Computed values

According to rev-vdW-DF2, Zn2Ag4Si2Se3S5 (P1) (remark: doubtful: it includes the strain energy of another functional's geometry) has an energy of mixing from Ag2ZnSiS4 and Ag2ZnSiSe4 in the Pmn21 structure of 0.089 meV/atom.
According to WC, Mg5CaAs4 (P-3m1) has a theoretical band gap of 1.07 eV.
At the GFN1-xTB (tight binding) level, PbGe7 (Pmm2) shows a theoretical band gap of 0.00 eV.
At the hybrid DFT (HSE06) level, Lu2O2Te (P-3m1) (at the lattice parameters of Lu2O2Se) shows a theoretical band gap of 1.35 eV.
According to rMS-RPBEl, GaNi2Pd (P4/mmm) has a density of states within about 0.2 eV of the Fermi level of 0.573 states/eV per atom, a mean Fermi velocity of 3.130 10⁵ m/s, a spin polarisation near the Fermi level of -61.78 % and a largest spin moment on one atom of 0.469 μB.
At the DFT (r2SCAN) level, YSO (Cmce) shows a lattice constant a of 12.41 Å, a lattice constant b of 5.668 Å, a lattice constant c of 5.659 Å, a density of 4.569 g/cm³ and a mean distance to the nearest neighbour of 2.189 Å.
According to PET-OMAD-S (machine-learned potential), Al2BP3 (I-4m2) has a mean lattice thermal conductivity at 300 K of 48.58 W/(m K), a lattice thermal conductivity across the c axis at 300 K of 53.58 W/(m K) and a mean lattice thermal conductivity at 300 K with a single isotope of each element of 48.95 W/(m K).
At the DFT-LDA level, Al5Ta (Cm) (remark: doubtful: it includes the strain energy of another functional's geometry) shows a formation energy of -0.12 eV per atom.
At the DFT (r2SCAN) level, L12 tantalum trialuminide shows a density of states within about 0.2 eV of the Fermi level of 0.500 states/eV per atom, a mean Fermi velocity of 6.054 10⁵ m/s, a Drude plasma energy (mean over directions) of 6.307 eV and a resistivity times mean free path, ρλ (mean over directions) of 8.778 10⁻¹⁶ Ω m².
At the HSEsol level, Ga2ZnAuLa (I-4m2) shows a theoretical band gap of 0.00 eV.
According to DFT (r2SCAN), ordered W0.5Mo0.5Al (Pm) has a resistivity at 300 K of 19.8 μΩ cm.
At the HISS level, PtCaSiGe2 (I4mm) shows a volume of 18.7 Å³ per atom.
According to DFT-LDA, PtAl (Pnma) has a theoretical band gap of 0.00 eV. In the lab, PtAl (cubic chiral B20 (FeSi type), P213) shows a band gap of 0 eV (metallic, no gap).
At the DFT (PBEsol) level, YIn3Sb2Te6 (Cm) shows a mean distance from Y to its 6 nearest neighbours of 3.075 Å and a mean distance from Sb to its 6 nearest neighbours of 3.061 Å.
According to M06, CaSr2O3 (P-3m1) ((0001)-plane biaxial strain: -1%) has a theoretical smallest direct gap of 5.801 eV.
At the hybrid DFT (HSE06) level, Ta2Al (P63/mmc) (remark: without LO-TO splitting) shows a highest zone-center phonon frequency of 366 cm⁻¹.